{"formula": "chalcopyrite LiGaTe2", "sg": "I-42d", "case": "temperature: 300, grain: 20, mass of: Li, mass: 65.0", "xc": "Boltzmann equation in r2SCAN, with Li's mass set to 65", "share of the lattice thermal conductivity that is tunnelling between modes at 300 K by the Boltzmann equation in r2SCAN, with one element's mass changed [%]": 2.31, "share of the heat-carrying phonons' scattering that is by four-phonon collisions at 300 K by the Boltzmann equation in r2SCAN, with one element's mass changed [%]": 15.1, "free path beyond which half of the heat is carried at 300 K by the Boltzmann equation in r2SCAN, with one element's mass changed [nm]": 82.7, "lattice thermal conductivity along a at 300 K by the Boltzmann equation in r2SCAN, with one element's mass changed [W/(m K)]": 3.27, "lattice thermal conductivity along b at 300 K by the Boltzmann equation in r2SCAN, with one element's mass changed [W/(m K)]": 3.27, "lattice thermal conductivity along c at 300 K by the Boltzmann equation in r2SCAN, with one element's mass changed [W/(m K)]": 4.21}
{"formula": "Sc12Ni6Si", "sg": "Im-3", "case": "(110) surface", "xc": "DFT-r2SCAN", "surface energy [J/m²]": 1.38}
{"formula": "antiperovskite Ca3BiN", "sg": "Pm-3m", "xc": "Boltzmann equation in r2SCAN", "share of the lattice thermal conductivity that is tunnelling between modes at 300 K by the Boltzmann equation in r2SCAN [%]": 5.38, "ratio of the best direction's lattice thermal conductivity to the worst's at 300 K by the Boltzmann equation in r2SCAN": 1.00, "lattice thermal conductivity in its worst direction at 300 K by the Boltzmann equation in r2SCAN [W/(m K)]": 5.11, "mean width of the phonons, as a share of their frequency, at 300 K by the Boltzmann equation in r2SCAN [%]": 2.06, "mean lattice thermal conductivity at 300 K by the Boltzmann equation in r2SCAN [W/(m K)]": 5.11, "mean lattice thermal conductivity in r2SCAN at 300 K in grains of 50 nm [W/(m K)]": 3.4}
{"formula": "Pt3Si", "sg": "C2/m", "xc": "DFT-r2SCAN", "formation energy [eV per atom]": -0.53, "observed": "Pt3Si (phase not stated): formation enthalpy -211 kJ/mol (298 K)"}
{"formula": "ZnSnF6", "sg": "R-3", "xc": "Boltzmann equation in r2SCAN", "share of the lattice thermal conductivity that is tunnelling between modes at 300 K by the Boltzmann equation in r2SCAN [%]": 7.36, "ratio of the best direction's lattice thermal conductivity to the worst's at 300 K by the Boltzmann equation in r2SCAN": 1.48, "lattice thermal conductivity in its worst direction at 300 K by the Boltzmann equation in r2SCAN [W/(m K)]": 4.46, "mean width of the phonons, as a share of their frequency, at 300 K by the Boltzmann equation in r2SCAN [%]": 3.23, "mean lattice thermal conductivity in r2SCAN at 300 K [W/(m K)]": 5.18}
{"formula": "NaGeSbO5", "sg": "C2/c", "xc": "DFT-HSE06", "calculated least direct gap [eV]": 4.18}
{"formula": "LaHg2", "sg": "P6/mmm", "xc": "DFT-r2SCAN", "volume [Å³ per atom]": 26.5, "observed": "volume 25.83 Å³/atom (diffraction)"}
{"formula": "SrAlTaO5 (100)", "sg": "C2/c", "xc": "DFT-r2SCAN", "ionization energy [eV]": 5.86}
{"formula": "Y12Pd6Al", "sg": "Im-3", "case": "(211) surface", "xc": "DFT-r2SCAN", "surface energy [J/m²]": 1.16}
{"formula": "RbAu3Ga2", "sg": "Pnma", "xc": "DFT-r2SCAN", "magnetic moment [μB per atom]": 0.00}
{"formula": "MgBe2As2", "sg": "P-3m1", "xc": "r2SCANh", "calculated least direct gap [eV]": 3.37, "calculated band gap with spin-orbit coupling [eV]": 1.17, "density [g/cm³]": 4.03, "energy above competing phases [meV/atom]": -58}
{"formula": "Na3WO3F3", "sg": "R3", "xc": "Meep, on r2SCAN with the gap of HSE06", "wire-grid extinction ratio at 365 nm [dB]": 0.0, "wire-grid transmittance at 365 nm [%]": 96}
{"formula": "LiCuF2", "sg": "R-3m", "xc": "DFT-HSE06", "calculated least direct gap [eV]": 4.75, "density [g/cm³]": 4.09, "energy above competing phases [meV/atom]": 68}
{"formula": "ZnTiNb2O8", "sg": "C2/c", "xc": "DFT-r2SCAN", "shear modulus [GPa]": 71, "Young's modulus [GPa]": 188}
{"formula": "Y5GaS4", "sg": "I4/m", "xc": "DFT-r2SCAN", "volume [Å³ per atom]": 22.1}
{"formula": "CaSn4Te5", "sg": "I4/mmm", "xc": "an independent-particle absorption spectrum (r2SCAN+rVV10, shifted to HSE06's gap)", "calculated height of the onset of absorption above the band gap [eV]": 0.09, "birefringence at 589 nm": 2.070, "refractive index at 589 nm": 3.42}